Computed values

crystal & space group & case & theory & remark & result & measured \\
\hline
Zn$_{7}$IrO$_{16}$ & P1 & - & DFT-r2SCAN & - & shear modulus 63 GPa; Young's modulus 167 GPa & - \\
RhTmSb & Pnma & - & DFT-r2SCAN & - & density 10.61 g/cm³; energy above competing phases -46 meV/atom; states at Fermi level 0.42 per eV per atom & - \\
CaGeO$_{3}$ & I4$_{1}$/a & - & DFT-HSE06 & - & calculated least direct gap 4.65 eV & - \\
GaCo$_{4}$Ti$_{3}$ & R$\bar{3}$m & - & DFT-r2SCAN & - & shear modulus 103 GPa; Young's modulus 257 GPa & - \\
Hf$_{4}$BN$_{2}$ & C2/m & neutral N vacancy defect (Vac$_{\mathrm{N}}$) & DFT-r2SCAN & - & change of the net moment by a vacancy 0.00 μB & - \\
MnMg$_{4}$O$_{5}$(010) & Immm & - & DFT-r2SCAN & - & ionization potential 3.19 eV & - \\
Al$_{2}$Mn$_{2}$As(112) & C2/m & - & DFT-r2SCAN & - & work function 4.27 eV & - \\
K2Mo2O7 & P-1 & - & DFT-r2SCAN & - & net magnetic moment 0.00 μB per atom & - \\
scheelite-type MoCaO$_{4}$ & - & - & r2SCAN, harmonic & - & lowest optical phonon at Γ (negative if imaginary) by r2SCAN 113 cm⁻¹; highest phonon at Γ without the LO shift by r2SCAN 895 cm⁻¹; lowest phonon among the waves that double the cell (negative if imaginary) by r2SCAN 72 cm⁻¹; most imaginary phonon (negative, or 0 if there is none) by r2SCAN 0 cm⁻¹; top of the phonon spectrum by r2SCAN 916 cm⁻¹; mean phonon frequency by r2SCAN 377 cm⁻¹ & highest zone-centre phonon 880 cm⁻¹ (scheelite, powder, Raman) \\
TbDy2Pd & Pnma & - & DFT-r2SCAN & - & density 8.91 g/cm³; energy above competing phases -1 meV/atom; states at Fermi level 0.95 per eV per atom & - \\
InAlSe3 & P61 & - & DFT-HSE06 & - & net magnetic moment 0.00 μB per atom & - \\
In$_{3}$LaI$_{6}$(11$\bar{1}$) & P2$_{1}$/c & - & r2SCAN+rVV10 & - & surface energy 0.19 J/m² & - \\
ZnMgTe$_{2}$ & P$\bar{4}$m2 & neutral Zn vacancy defect (Vac$_{\mathrm{Zn}}$) & DFT-r2SCAN & - & change of the net moment by a vacancy 0.00 μB & - \\
Ag$_{3}$TeS & P2$_{1}$/c & - & r2SCAN+rVV10 & - & shear modulus 14 GPa; Young's modulus 37 GPa & - \\
RhMg$_{2}$ & I4/mmm & He interstitial (He$_{\mathrm{i}}$) & DFT-r2SCAN & in a cell of 15 atoms & binding energy of one added He atom -2.23 eV; volume that one added He atom takes up 18.2 Å³ & - \\
Ga$_{3}$PtY & Pnma & neutral Y vacancy defect (Vac$_{\mathrm{Y}}$) & DFT-r2SCAN & - & change of the net moment by a vacancy 0.00 μB & - \\
GaCo$_{2}$Fe$_{8}$(100) & C2/m & - & DFT-r2SCAN & - & work function 4.40 eV & - \\
Y3BiS6 & P21/m & Ca on Bi's site & the study of a defect in HSE06 (with r2SCAN's lattice and size correction) & - & defect's donor level by HSE06, below the conduction-band bottom 1.80 eV; defect's acceptor level by HSE06, above the valence-band top 0.81 eV; defect's deepest level by HSE06, from the nearer band edge 0.81 eV & - \\
Ca4Ta6O19 & I23 & - & DFT-HSE06 & - & calculated least direct gap 4.33 eV; calculated band gap with spin-orbit coupling 4.33 eV & - \\
Ta$_{2}$SnO$_{6}$ & C2/c & - & DFT-HSE06 & - & least vertical distance from the electrons' band to the next, near its edge, in HSE06, up to 5 eV 0.15 eV & - \\
ScBi$_{3}$S$_{6}$ & R$\bar{3}$ & Mn-for-Sc substitution (Mn$_{\mathrm{Sc}}$) & r2SCAN, against HSE06's band edges & - & defect's donor level, below the conduction-band bottom 1.36 eV; defect's acceptor level, above the valence-band top 1.20 eV; defect's deepest level, from the nearer band edge 1.20 eV & - \\
ZrMo2O8 & C2/c & (110) surface & DFT-r2SCAN & - & surface energy 0.56 J/m² & - \\
spinel ZnIn2O4 & Fd-3m & - & DFT-r2SCAN & - & formation energy -1.76 eV per atom & - \\
Sn$_{3}$Ti$_{2}$O$_{10}$ & Cmm2 & Mg-for-Sn substitution (Mg$_{\mathrm{Sn}}$) & the study of a defect (r2SCAN, against HSE06's band edges, with one trapped carrier's self-interaction removed) & - & defect's formation energy in mid-gap, under the growth that favours it 1.02 eV & - \\
CsCl-type LiPd & Pm-3m & (210) surface & DFT-PBEsol & - & work function 3.77 eV & - \\
AgCd2AlS4 & I-42m & - & r2SCANh & - & formation energy -0.90 eV per atom & - \\
Ru$_{2}$Si(013) & Pnma & - & DFT-r2SCAN & - & work function 4.82 eV & - \\
C40 NbSi2 & P6222 & - & DFT-PBEsol & - & volume 14.4 Å³ per atom & volume 14.60 Å³/atom (diffraction) \\
Y$_{2}$BaF$_{8}$ & C2/m & - & DFT-r2SCAN & - & density 5.04 g/cm³; energy above competing phases -6 meV/atom; cohesive energy 6.01 eV/atom & density 4.97 g/cm³ (monoclinic, single crystal) \\
EuGe2-type CaSi$_{2}$(11$\bar{2}$2) & - & - & r2SCAN+rVV10 & - & surface energy 0.89 J/m² & - \\
SnPtO$_{4}$(100) & I4$_{1}$md & - & DFT-r2SCAN & - & work function 6.87 eV & - \\
ScSb & Pm$\bar{3}$m & - & DFT-r2SCAN & - & net magnetic moment 0.00 μB per atom & - \\